DFT results

Calculations on Pd4Ru4Sb3As (P-43m) with DFT (r2SCAN) yield a transverse elastic wave velocity in the polycrystal of 2.292 km s⁻¹ and a ΘD (elastic) of 294.0 K.
Calculations on N substituting for O in LaYO3 (P-6m2) (1 in 18) with hybrid DFT (HSE06) yield a substitution energy E_sub of 5.4 eV.
With PET-MAD-S 1.6 (machine-learned potential), we obtain for quadruple perovskite V4AgCu3O12 an atomic volume of 9 Å^3/atom. When it is measured, the volume is 9.64 Å³/atom (300 K, diffraction).
With hybrid DFT (HSE06), we obtain for ZnHg2Cd2S5(100) (I-4m2) (4.0-Å-thick slab) an IP of 6.3 eV.
With DD-r²SCANH, we obtain for ZnSr2O2I2 (C2/m) a calculated largest Eg near the Fermi energy of 5.401 eV and a calculated energy of the lowest unoccupied state relative to the highest occupied state of 5.401 eV.
Calculations on RhNbTaTi(110) (P4mm) (9.0-Å-thick slab) with DFT (LDA) yield a workfunction of 4.5 eV.
Calculations on MoAl2O6(001) (P4_2/mnm) (12.9-Å-thick slab) with DFT-PBEsol yield a conduction band minimum below the vacuum level of 4.0 eV.
With hybrid DFT (HSE06), we obtain for a neutral vacancy on the aluminum sublattice (next to 4 N) in Al5N4As (Cm) (periodic cell with 30 atoms) a density of states within about 0.4 eV of the Fermi energy of 0.120 states/eV per atom.